{"formula": "Y6CoSn2", "sg": "P31m, no. 157", "case": "neutral Y_Sn center, 27 atoms per supercell", "xc": "r²SCAN", "average DOS within approximately ±0.4 eV of the Fermi level [states/eV per atom]": 1.017}
{"formula": "Zr2O", "sg": "P-3m1, no. 164", "xc": "HSE06", "average DOS within approximately ±0.4 eV of the Fermi level [states/eV per atom]": 0.240}
{"formula": "HfWTi2O8", "sg": "Cmmm, no. 65", "case": "neutral Hf_Ti center, 24 atoms per supercell", "xc": "LAK", "average DOS within approximately ±0.4 eV of the Fermi level [states/eV per atom]": 0.491}
{"formula": "PuP", "sg": "Fm-3m", "xc": "PBEsol", "average DOS within approximately ±0.4 eV of the Fermi level [states/eV per atom]": 2.851, "spin polarization ratio near the Fermi energy [%]": 94.10, "frequency of the highest optical mode at Γ in the computed cell [cm^-1]": 251.9, "maximum site-projected spin moment [μ_B]": 4.503, "lab value": "ordered moment = 0.75 μB (for Pu)"}
{"formula": "La5Ni2Sb", "sg": "Fmmm, no. 69", "xc": "HSE06", "average DOS within approximately ±0.4 eV of the Fermi level [states/eV per atom]": 0.892}
{"formula": "Mg5Ag4Cu", "sg": "P4/mmm", "case": "In substituting for Ag (8-fold site), 1 in 16", "xc": "r²SCAN", "average DOS within approximately ±0.4 eV of the Fermi level [states/eV per atom]": 0.268}
{"formula": "La3Cu2Zn7", "sg": "C2/m", "xc": "LDA", "average DOS within approximately ±0.4 eV of the Fermi level [states/eV per atom]": 0.622}
{"formula": "Ta3NbW4", "sg": "Pmmm, no. 47", "case": "neutral Nb_Ta center (site 1 of 2), 32 atoms per supercell", "xc": "PBEsol", "average DOS within approximately ±0.4 eV of the Fermi level [states/eV per atom]": 0.724}
{"formula": "NiZnAl4", "sg": "Fddd, no. 70", "case": "Si_Al center, 1/16 substitution", "xc": "r²SCAN", "average DOS within approximately ±0.4 eV of the Fermi level [states/eV per atom]": 0.272}
{"formula": "TiV2Ir", "sg": "F-43m, no. 216", "case": "Nb_V center (next to 4 Ti and 4 V), 1/16 substitution", "xc": "HISS", "average DOS within approximately ±0.4 eV of the Fermi level [states/eV per atom]": 0.683}
{"formula": "rhombohedral barium bismuth oxide", "case": "Na_Ba center, 1/6 substitution", "xc": "PBEsol", "average DOS within approximately ±0.4 eV of the Fermi level [states/eV per atom]": 0.121}
{"formula": "SrAuSbSe3", "sg": "P21/m, no. 11", "case": "neutral Va_Sb center, 24 atoms per supercell", "xc": "LDA", "average DOS within approximately ±0.4 eV of the Fermi level [states/eV per atom]": 0.386}